Computed values

## orthorhombic VFe2C [Pna2_1], -1.5% axial strain in the [100] direction
PBEsol+DMFT results
theoretical band gap: 0.00 eV

## rhombohedral YRu2NiGa4 [R-3m]
DFT-PBEsol results
density of states within about 0.2 eV of the Fermi level: 0.510 states/eV per atom
shear modulus (Hill average): 55.79 GPa
Young's modulus (Hill average): 146.6 GPa
elastic constant C11: 254.2 GPa
elastic constant C12: 117.1 GPa
elastic constant C13: 83.70 GPa

## tetragonal HfRu6Sn [P4/mmm]
DFT (LDA) results
remark: doubtful: it includes the strain energy of another functional's geometry
formation energy: 0.06 eV/atom

## trigonal CdHg3Zn4Se8 [P3m1]
Stillinger-Weber (force field) results
volume: 25.2 Å³/atom

## tetragonal BaLa5Te8 [I-4]
DFT-PBEsol results
bulk modulus: 54 GPa

## tetragonal LaYMgAl [P4mm]
DFT-PBEsol results
volume: 26.3 Å³/atom

## AsSbSeTe2 [C2], at 4 GPa
DFT-HSE06 results
theoretical band gap: 0.00 eV

## Ga4SSeTe4 [R3m]
r2SCAN+rVV10 results
density of states within about 0.2 eV of the Fermi level: 0.311 states/eV per atom

## rhombohedral LaPdCuZn [R3m]
DFT-HSE06 results
volume: 20.5 Å³/atom

## antiperovskite Sc3InN [Pm-3m], +2.4% biaxial strain in the (111) plane
r2SCAN-L results
density of states within about 0.2 eV of the Fermi level: 0.532 states/eV per atom
energy relative to the unstrained cell: 14.57 meV/atom
mean in-plane stress, positive in tension: 5.663 GPa

## monoclinic Fe3CoPt4 [C2/m]
PET-OMat-S (machine-learned potential) results
formation energy: -0.21 eV/atom

## VS [I41md], on the lattice of NbS
DFT-PBEsol results
bulk modulus: 82 GPa

## monoclinic MoTa2Nb4 [C2/m]
DFT-r2SCAN results
formation energy: -0.06 eV/atom

## C14 Laves phase TaCo2, +1.5% axial strain in the [11-20] direction
DFT-PBEsol results
volume: 12.3 Å³/atom
experiment: unstrained TaCo2 (Fd-3m): volume 12.59 Å³/atom (diffraction)

## tetragonal Ca2Ni4AgAs3 [P-4m2]
DFT-r2SCAN results
density: 6.556 g/cm³
mean distance to the nearest neighbour: 2.504 Å
lattice constant a: 4.116 Å
lattice constant c: 9.683 Å
mean distance from the As site to its first shell of neighbours: 2.397 Å

## Co4RhNiAl6 [Imm2], +1% uniaxial strain along [001]
DFT-r2SCAN results
remark: doubtful
energy relative to the unstrained cell: 0.963 meV/atom
uniaxial stress, positive in tension: 2.781 GPa

## MgMnO2 [P21/m]
DFT-r2SCAN results
shortest distance from Mg to its first shell of neighbours: 2.096 Å
longest distance from Mg to its first shell of neighbours: 2.144 Å

## RbKNb2O6 [Amm2]
DFT-r2SCAN results
volume: 13.4 Å³/atom

## monoclinic CrSeSO8 [Cm]
HSE06+D3(BJ) results
largest spin moment on one atom: 2.085 μB

## rhombohedral CaIn2CdCl6 [R3]
DFT-PBEsol results
bulk modulus: 27 GPa

## orthorhombic Sc3YGaN5 [Imm2]
rMS-RPBEl results
remark: doubtful: the cell isn't fully relaxed
formation energy: -1.32 eV/atom

## monoclinic LuAgTeSe [P2/m]
HSEsol results
theoretical smallest direct gap: 1.456 eV

## tetragonal RbMgCuTe2 [I-4m2], +2% axial strain in the [110] direction
DFT-HSE06 results
remark: doubtful: the cell may not be fully relaxed
mean distance to the nearest neighbour: 2.975 Å
shortest distance from Mg to its first shell of neighbours: 2.762 Å

## In2O3 [Cmc21], +3% biaxial strain in the (001) plane
evGW0@r2SCAN results
theoretical band gap: 2.73 eV
experiment: unstrained In2O3 (Ia-3): band gap 2.8 eV (indirect)